Calculated properties

HSE06 run on AuCu (#51), Cd_Au defect, 1 of 16 replaced finished: near-Fermi-level density of states (DOS, window half-width ≈ 0.4 eV) = 0.236 states/eV per atom
GGA-PBEsol run on Cr3GaC2 (#194) finished: near-Fermi-level density of states (DOS, window half-width ≈ 0.4 eV) = 0.980 states/eV per atom, near-E_F spin polarization = 7.59 %, maximum atom-resolved spin moment = 0.670 Bohr magnetons
r²SCAN run on Li2HgSnTe4 (#121) finished: calculated widest DOS gap near the Fermi level E_F = 0.849 eV, calculated E_LUMO − E_HOMO = 0.849 eV
LDA run on PtNiZn3 (#15), (001)-oriented surface, d_slab = 8.6 Å (remark: doubtful: it includes the strain energy of another functional's geometry) finished: γ_surf = 1.95 J m⁻²
GGA-PBEsol run on Gd2Ti2O7 pyrochlore, Y_Gd defect, 1 of 8 replaced finished: total spin moment per cell = 49 Bohr magnetons, maximum atom-resolved spin moment = 6.828 Bohr magnetons
HSE06 run on Ca4MgAg (#123) finished: near-Fermi-level density of states (DOS, window half-width ≈ 0.4 eV) = 0.734 states/eV per atom
r²SCAN run on Co3Cu2 (#166), (10-11)-oriented surface, d_slab = 8.5 Å finished: net magnetic moment μ = 1.10 μ_B/atom
r²SCAN+rVV10 run on HfTaSe (P4/nmm), sheet, 1 layer finished: workfunction = 4.05 eV
HSE06+D3 run on LiTlCl4 (#12) finished: calculated direct band gap = 3.544 eV
GGA-PBEsol run on DyTi2In4 (#139) finished: crystallographic density D_x = 8.002 g/cm³, nearest-neighbor distance averaged over all atoms = 2.920 angstrom, unit-cell parameter a = 7.252 angstrom, lattice constant c = 5.662 angstrom, average distance from In to its 9 nearest neighbors = 2.977 angstrom
PET-OMat-S (machine-learned potential) run on AgSn4Sb5 (#139), Ag_Sn (q = 0) defect (site 1 of 2), 50-atom supercell, referenced to the pure elements finished: defect formation enthalpy ΔH_f = 0.21 eV
PET-OMat-S (machine-learned potential) run on Cu3NiTe4 (#215), Se_Te defect, 1 of 16 replaced finished: substitutional energy = -0.22 eV
MACE-MPA-0 (machine-learned potential) run on HfTa2Mn3 (P4/mmm) finished: E_f = -0.27 eV atom⁻¹
r²SCAN+SOC run on HfZrGe2 (#26) finished: near-Fermi-level density of states (DOS, window half-width ≈ 0.4 eV) = 0.275 states/eV per atom
EAM (force field) run on Ag12CuAu (#65) finished: bulk elastic modulus = 108 GPa
r²SCAN+SOC run on NbWPd2Si2 (P21/m), (010) surface, 5.5 Å film finished: near-Fermi-level density of states (DOS, window half-width ≈ 0.2 eV) = 0.697 states/eV per atom
DD-r²SCANH run on BaPbOsO6 (P312), neutral Pb interstitial, 27-atom cell (remark: doubtful) finished: calculated widest DOS gap near the Fermi level E_F = 0.974 eV, calculated E_LUMO − E_HOMO = 0.974 eV
HSE06 run on ScAgHfS4 (#74) finished: crystallographic density D_x = 4.971 g/cm³, nearest-neighbor distance averaged over all atoms = 2.525 angstrom, unit-cell parameter a = 7.525 angstrom, b-axis lattice constant = 7.607 angstrom, lattice constant c = 10.73 angstrom, average distance from Hf to its 6 nearest neighbors = 2.546 angstrom
PET-OMat-S (machine-learned potential) run on Sc4TiAs5 (#87) (remark: without LO-TO splitting) finished: maximum zone-center phonon frequency (no LO-TO splitting) = 255 cm⁻¹
HSE06 run on BaSr2Lu2O5Te (#107) finished: calculated energy gap = 3.18 eV
GGA-PBEsol run on SnPb4HgSe6 (#5) (remark: doubtful: the cell and its end members may not have kept one structure) finished: mixing energy relative to Sn5HgSe6 and Pb5HgSe6 in the C2/m structure = 1.671 meV/atom
BEEF-vdW run on Rh2ZnIn5 (P42/m), neutral Zn-on-In antisite (2-fold site), 32-atom cell finished: near-Fermi-level density of states (DOS, window half-width ≈ 0.4 eV) = 0.331 states/eV per atom
v2-sregTM run on CeRh2Si2 (I4/mmm) finished: near-Fermi-level density of states (DOS, window half-width ≈ 0.4 eV) = 1.042 states/eV per atom, near-E_F spin polarization = 40.72 %, maximum atom-resolved spin moment = 0.598 Bohr magnetons; vs experiment: ordered moment = 1.5 μB (for Ce, at one third of the Néel temperature)
HSE06 run on Mg4Cu2Zn (#166) finished: calculated energy gap = 0.00 eV